Computed values

We ran MS2 on In in Im-3m (-1% uniaxial strain along [111]) and found that its calculated VBM–CBM gap is 0.00 eV. Measurements on unstrained In (I4/mmm) find a band gap of 0 eV (a metal, no gap).
When HfZrN2O in Cm (+3% biaxial strain in the (010) plane) is calculated with DFT-PBEsol, the calculated VBM–CBM gap is 1.70 eV.
We ran DFT-r2SCAN on Ta$_2$SiGe in Pmm2 (ε_[010] = +1.5%, uniaxial) and found that its calculated VBM–CBM gap is 0.00 eV.
When ilmenite ZnSnO$_3$ (+1.5% biaxial strain parallel to (0001)) is calculated with WC, the calculated VBM–CBM gap is 1.25 eV. In experiments on unstrained ZnSnO3 (R-3), the band gap is 3.7 eV (powder, optical absorption).